Computed values

According to r2SCAN+rVV10, orthorhombic B4Mg (Pnma, No. 62) has a volume of 8.9 Å³/atom. As measured, B4Mg (Pnma) has a volume of 9.04 Å³/atom (diffraction).